Simulation summary

We ran HSE06 on monoclinic Zr<sub>9</sub>O<sub>10</sub> (space group Cm) and found that its calculated least direct gap is 0.69 eV.
We ran RPBE on orthorhombic TiRhAs (space group Pnma) (compare: structure) and found that its volume in RPBE is 15.50 Å³ per atom and its formation energy in RPBE is -0.829 eV per atom. Experiment gives TiRhAs (Pnma) a volume of 14.88 Å³/atom (diffraction).
When Pm-3m KZnF3(100) on P42/nmc ZrO2(001) is calculated with r2SCAN+rVV10 with HSE06 band edges, the valence offset (film less substrate) is -0.268 eV and the conduction offset (film less substrate) is 0.417 eV.
We ran r2SCAN on Ta2C (space group Fd-3m) (no spin) and found that its calculated band gap is 0.00 eV. Experimentally, Ta2C (hexagonal L'3 type, P63/mmc) has a band gap of 0 eV (a metal, no gap).